Simulation summary

TiFe₂Cd [P4/mmm, No. 123] | r²SCAN (remark: doubtful: it relaxed to a cell whose proportions differ from the given one's by over 8%) | lowest ω_opt(Γ) (< 0 if imaginary) 63.62 cm⁻¹
Pb₃Sn₂HgS₆ [C2/m, No. 12] | HSE | cell volume per atom 26 Å³/atom
Hf₄ZrSnN₈ [Amm2, No. 38], uniaxially strained by +2.4% along [010], zero transverse strain | SevenNet-l3i5 (machine-learned potential) | E_strain 10.08 meV per atom | uniaxial stress σ (positive in tension) 10.74 GPa
CrMnPt₄Al₂ [P4/mmm, No. 123], lattice parameters set to CrMnRh₄Al₂ values | GGA-PBEsol | density of states within about 0.2 eV of the Fermi energy 0.648 states/eV per atom | spin polarization ratio near the Fermi energy 8.00 % | largest single-site spin moment (m_max) 3.531 μ_B | orbital moment m_orb of the most strongly magnetic element 0.022 μ_B
Nb₈Fe [Fmmm, No. 69] | GFN1-xTB (tight binding) (remark: without LO-TO splitting) | top zone-centre optical mode 210 cm⁻¹
Ag₂InAlSSe₃ [P1, No. 1] | HSE | calculated E_gap 1.8 eV
BaSr₂FeO₅ [Immm, No. 71], spin polarisation off | SCAN+rVV10 | density of states within about 0.2 eV of the Fermi energy 0.785 states/eV per atom
ScNbMnFe [P4̄3m, No. 215] | TM | total magnetic moment per atom 0.0 μB/atom
antimony selenobromide [P3m1, No. 156], ordering with P3m1 symmetry, 12% of pairs unlike | HSE06+D3(BJ) | density of states within about 0.4 eV of the Fermi energy 0.332 states/eV per atom
Ca₅MgTe₅S [Cm, No. 8] | r²SCAN | formation energy -1.8 eV per atom
Li₂HCl [R3̄m, No. 166] | PET-OMat-S (machine-learned potential) | lowest ω_opt(Γ) (< 0 if imaginary) 176.3 cm⁻¹
KF [Fm-3m] | GGA-PBEsol (remark: without LO-TO splitting) | top zone-centre optical mode 181 cm⁻¹; vs measured: highest zone-centre phonon = 185.8 cm⁻¹
carbon diselenide [P4₂/mnm, No. 136] | DD-RSH-CAM | calculated E_gap 4.5 eV
Sc₃CuO [Cmcm, No. 63], under uniaxial strain of +2% in the [100] direction | LDA (VWN) | density of states within about 0.2 eV of the Fermi energy 0.908 states/eV per atom
Na₂BePbP₂ [P3m1, No. 156] | GGA-PBEsol (remark: doubtful: the gap is so narrow that the bands may be inverted) | effective mass of electrons 0.40 m0
La₃LuIn₄ [P4/mmm, No. 123] | PET-OMat-S (machine-learned potential) | compression modulus 49 GPa